Within r2SCAN+rVV10, K3OsN3 (space group R-3c) is found to have a mean atomic volume of 21.8 Å³ per atom. Within r2SCAN meta-GGA, K2Mo3S13 (space group Cm) is found to have a mean atomic volume of 26.2 Å³ per atom. Within r2SCAN+U, VCrCl₄ (space group P2/m, no. 10) is found to have a mean atomic volume of 21.9 Å³ per atom. Within r2SCAN+U, MnF (space group Cmcm) is found to have a mean atomic volume of 15.5 Å³ per atom. Experiment gives LiGeBO4 (I-4) a volume of 9.99 Å³/atom (diffraction). LiGeBO₄ (space group I4̄, no. 82) was studied in r2SCAN+rVV10, where its mean atomic volume equals 9.9 Å³ per atom. As measured, ScN (Fm-3m) has a volume of 10.94 Å³/atom (diffraction). B1 scandium nitride was studied in r2SCAN+rVV10, where its mean atomic volume equals 11.3 Å³ per atom. LuLiCs₂F₆ (space group Fm3̄m, no. 225) was studied in r2SCAN0, where its mean atomic volume equals 16.6 Å³ per atom. Within DFT (PBE), Ta2WReB6 (space group Amm2) is found to have a mean atomic volume of 9.7 Å³ per atom. Within r2SCAN meta-GGA, CdZr₃ (space group I4/mmm, no. 139) is found to have a mean atomic volume of 22.1 Å³ per atom. Within r2SCAN meta-GGA, Nb3Te (space group Pm-3n) is found to have a mean atomic volume of 18.3 Å³ per atom. As measured, LaTaO4 (Cmc21) has a volume of 13.72 Å³/atom (diffraction). LaTaO₄ (lanthanum tantalate) (space group P2₁/m, no. 11) was studied in HSE06 hybrid DFT, where its mean atomic volume equals 14.1 Å³ per atom. MnBaO₂ (space group P2₁/c, no. 14) was studied in r2SCAN+U, where its mean atomic volume equals 17.0 Å³ per atom. Li5ScS4 (space group R3m) was studied in r2SCAN meta-GGA, where its mean atomic volume equals 17.1 Å³ per atom. Within r2SCAN meta-GGA, CuNpF6 (space group I4/m) is found to have a mean atomic volume of 17.6 Å³ per atom. Within r2SCAN+rVV10, NbAg₂CsS₄ (space group I4̄2m, no. 121) is found to have a mean atomic volume of 25.9 Å³ per atom. Within r2SCAN meta-GGA, CuRhTeSe3 (space group Pc) is found to have a mean atomic volume of 20.1 Å³ per atom. Within r2SCAN+rVV10, Ho₂S₃ (holmium(III) sulfide) (space group C2/m, no. 12) is found to have a mean atomic volume of 24.9 Å³ per atom. Ni₂Fe₃RbAs₂ (space group R3̄m, no. 166) was studied in r2SCAN meta-GGA, where its mean atomic volume equals 17.3 Å³ per atom. PdPb7 (space group I4/m) was studied in r2SCAN meta-GGA, where its mean atomic volume equals 29.2 Å³ per atom. In₂BaSe₄ (space group Cccm, no. 66) was studied in DFT (PBE), where its mean atomic volume equals 32.8 Å³ per atom. ThGdTe₆ (space group Amm2, no. 38) was studied in r2SCAN+rVV10, where its mean atomic volume equals 31.0 Å³ per atom. Within r2SCAN+U+rVV10, Fe3Br5F2 (space group P2/m) is found to have a mean atomic volume of 23.9 Å³ per atom. Au₃Li₄I₁₃ (space group P23, no. 195) was studied in DFT (PBE), where its mean atomic volume equals 70.1 Å³ per atom. In the lab, ThCs2Cl6 (P-3m1) shows a volume of 33.68 Å³/atom (diffraction). Within r2SCAN+rVV10, ThCs₂Cl₆ (space group Fm3̄m, no. 225) is found to have a mean atomic volume of 33.3 Å³ per atom. Within r2SCAN+rVV10, Ti₂AlRbO₆ (space group Cmcm, no. 63) is found to have a mean atomic volume of 13.3 Å³ per atom. AuLi₂As (space group Cmcm, no. 63) was studied in HSEsol, where its mean atomic volume equals 17.2 Å³ per atom. Within r2SCAN+U, Fe2V3O8 (space group Cmc21) is found to have a mean atomic volume of 10.7 Å³ per atom. Within r2SCAN meta-GGA, Pt₅FeMn₄ (space group P4/m, no. 83) is found to have a mean atomic volume of 14.6 Å³ per atom. Within r2SCAN+rVV10, MgAl₂H₈ (magnesium aluminum hydride) (space group P2, no. 3) is found to have a mean atomic volume of 9.0 Å³ per atom. Ni₆Na₅As₆ (space group Cmm2, no. 35) was studied in r2SCAN meta-GGA, where its mean atomic volume equals 18.7 Å³ per atom. In experiments on AgAlS2 (I-42d), the volume is 20.80 Å³/atom (diffraction). chalcopyrite silver aluminium sulfide was studied in HSEsol, where its mean atomic volume equals 20.7 Å³ per atom. Within r2SCAN+rVV10, Cu3BrCl2 (space group Imm2) is found to have a mean atomic volume of 19.9 Å³ per atom.